{"formula": "TaOF3", "sg": "I4/m", "xc": "r²SCAN+rVV10", "G [GPa]": 41, "tensile modulus [GPa]": 95}
{"formula": "zircon-type LuVO4", "sg": "I41/amd", "xc": "r²SCAN+U", "G [GPa]": 58, "tensile modulus [GPa]": 155}
{"formula": "CrTaO4", "sg": "P2/m", "xc": "r²SCAN+U", "G [GPa]": 67, "tensile modulus [GPa]": 177, "measured": "CrTaO4 (alloy, P42/mnm): shear modulus 107 GPa, Young's modulus 268 GPa"}
{"formula": "Mg3ScO4", "sg": "Pm-3m", "xc": "r2SCAN", "G [GPa]": 107, "tensile modulus [GPa]": 259}
{"formula": "413 MAX phase AlTi4N3", "xc": "r2SCAN", "G [GPa]": 164, "tensile modulus [GPa]": 391, "measured": "shear modulus 127 GPa, Young's modulus 310 GPa"}
{"formula": "Co3IrGe3Sb6Te3", "sg": "R-3", "xc": "r2SCAN", "G [GPa]": 64, "tensile modulus [GPa]": 157}
{"formula": "Sc3Ni2Os4", "sg": "C2/m", "xc": "r2SCAN", "G [GPa]": 79, "tensile modulus [GPa]": 211}
{"formula": "SmRh3O6", "sg": "C2/m", "xc": "r2SCAN", "G [GPa]": 69, "tensile modulus [GPa]": 180}
{"formula": "CoBeP", "sg": "Pnma", "xc": "r2SCAN", "G [GPa]": 78, "tensile modulus [GPa]": 202}
{"formula": "Ba3Cr2MoO9", "sg": "P63/mmc", "xc": "r²SCAN+U", "G [GPa]": 85, "tensile modulus [GPa]": 213}
{"formula": "LiAlW7Si13N28", "sg": "R3", "xc": "r2SCAN", "G [GPa]": 65, "tensile modulus [GPa]": 162}
{"formula": "Cs8AuTl3In8", "sg": "R-3c", "xc": "r2SCAN", "G [GPa]": 7, "tensile modulus [GPa]": 17}
{"formula": "CaMn4O5", "sg": "I4/m", "xc": "r²SCAN+U", "G [GPa]": 72, "tensile modulus [GPa]": 186}
{"formula": "ordered TlAgTe0.5S0.5", "sg": "P21/m", "xc": "r²SCAN+rVV10", "G [GPa]": 13, "tensile modulus [GPa]": 36}
{"formula": "Pt5Te6", "sg": "R-3m", "xc": "r²SCAN+D4", "G [GPa]": 31, "tensile modulus [GPa]": 79}
{"formula": "HfTa6Al", "sg": "Pm-3", "xc": "PBEsol", "G [GPa]": 53, "tensile modulus [GPa]": 144}
{"formula": "Sc5S4Cl2", "sg": "P3m1", "xc": "r2SCAN", "G [GPa]": 22, "tensile modulus [GPa]": 55}
{"formula": "Cu2HgSiTe3S", "sg": "Cm", "xc": "r²SCAN+rVV10", "G [GPa]": 24, "tensile modulus [GPa]": 64}
{"formula": "ZnNi(BO3)2", "sg": "R-3", "xc": "r²SCAN+U", "G [GPa]": 91, "tensile modulus [GPa]": 234}
{"formula": "CoTe2", "sg": "Pnma", "xc": "r2SCAN", "G [GPa]": 38, "tensile modulus [GPa]": 95}
{"formula": "Na2(CO2)(C2O4)", "sg": "C2/c", "xc": "PBEsol", "G [GPa]": 6, "tensile modulus [GPa]": 16}
{"formula": "K2CdSiSe4", "sg": "Pca21", "xc": "r²SCAN+rVV10", "G [GPa]": 12, "tensile modulus [GPa]": 30}
{"formula": "SrPtH4", "sg": "Immm", "xc": "r²SCAN+rVV10", "G [GPa]": 21, "tensile modulus [GPa]": 54}
{"formula": "RhBO3", "sg": "Cmcm", "xc": "r2SCAN", "G [GPa]": 84, "tensile modulus [GPa]": 221}
{"formula": "ZnAs2", "sg": "P41212", "xc": "r²SCAN+rVV10", "G [GPa]": 36, "tensile modulus [GPa]": 90}
{"formula": "MgAgGa", "sg": "Pnma", "xc": "r2SCAN", "G [GPa]": 28, "tensile modulus [GPa]": 75}
{"formula": "NiGa2S4", "sg": "P-3m1", "xc": "r²SCAN+rVV10", "G [GPa]": 27, "tensile modulus [GPa]": 68}
{"formula": "PbCeTeO6", "sg": "P212121", "xc": "PBEsol", "G [GPa]": 44, "tensile modulus [GPa]": 117}
{"formula": "Ti2GeN", "sg": "P63/mmc", "xc": "r2SCAN", "G [GPa]": 93, "tensile modulus [GPa]": 239}
{"formula": "In7Se2S7", "sg": "P-3m1", "xc": "r²SCAN+rVV10", "G [GPa]": 16, "tensile modulus [GPa]": 41}
{"formula": "Ba10AgAuV6O24", "sg": "P-3", "xc": "r²SCAN+U", "G [GPa]": 27, "tensile modulus [GPa]": 71}
{"formula": "Li11Ga2Al7", "sg": "R-3m", "xc": "r2SCAN", "G [GPa]": 32, "tensile modulus [GPa]": 78}